Computed values

FeNi7 (space group P-6m2), silver substituting for nickel (site 1 of 4), 3.57% Ag
functional: SCAN+rVV10
maximum site-projected spin moment: 2.813 μ_B

CuSO4 (space group P-42c), (101) surface, 3.9 Å film
functional: HSEsol
maximum site-projected spin moment: 0.722 μ_B

SrSnO3 (space group Imma), Ir substituting for Sr, 1 in 8
functional: DD-PBE0
remark: doubtful: the result may have an error that comes from the set-up or the analysis
maximum site-projected spin moment: 2.249 μ_B

Li3UO4 (space group I4/mmm), neutral uranium vacancy, 40-atom cell
functional: DFT-PBEsol
remark: doubtful
maximum site-projected spin moment: 0.346 μ_B

SrRuCoO6 (space group P312)
functional: AM05
maximum site-projected spin moment: 0.565 μ_B

(110) InMnI3 surface (space group C2/m), 8.5 Å film
functional: DFT-r2SCAN
remark: not the ground state
maximum site-projected spin moment: 4.402 μ_B

CaIr2O6 (space group P-31m), (10-11) surface, 9.9 Å film
functional: DFT-r2SCAN
remark: doubtful
maximum site-projected spin moment: 0.873 μ_B

potassium chromium disulfide (space group P-3m1)
functional: SCAN+rVV10
maximum site-projected spin moment: 3.015 μ_B
measured: KCrS2 (R-3m): ordered moment 3.04 μB (for Cr, by neutron scattering)

In7P3As4 (space group R3m), neutral indium vacancy (site 4 of 7), 42-atom cell
functional: MS-PBEl
maximum site-projected spin moment: 0.272 μ_B

UAsS (space group P4/nmm), (100) surface, 9.5 Å film
functional: HISS
maximum site-projected spin moment: 2.469 μ_B

FrNbOBr4 (space group C2), neutral bromine vacancy (site 1 of 2), 35-atom cell
functional: DFT-PBEsol
remark: doubtful: the result may have an error that comes from the set-up or the analysis
maximum site-projected spin moment: 0.125 μ_B

(100) LiFeCl4 surface (space group I-4), 11.1 Å film
functional: DFT-r2SCAN
maximum site-projected spin moment: 3.906 μ_B

(100) LaFe2AlO6 surface (space group Imm2), 8.4 Å film
functional: HSE03
maximum site-projected spin moment: 4.109 μ_B

In2PBi (space group I-42d), tin substituting for bismuth, 1 in 8
functional: sX-LDA
maximum site-projected spin moment: 0.083 μ_B

Sr2Mn2OSe2F2 (space group I4/mmm)
functional: DFT-r2SCAN
maximum site-projected spin moment: 4.133 μ_B

SrMnF5 (space group C2/c)
functional: DFT-r2SCAN
remark: not the ground state
maximum site-projected spin moment: 3.409 μ_B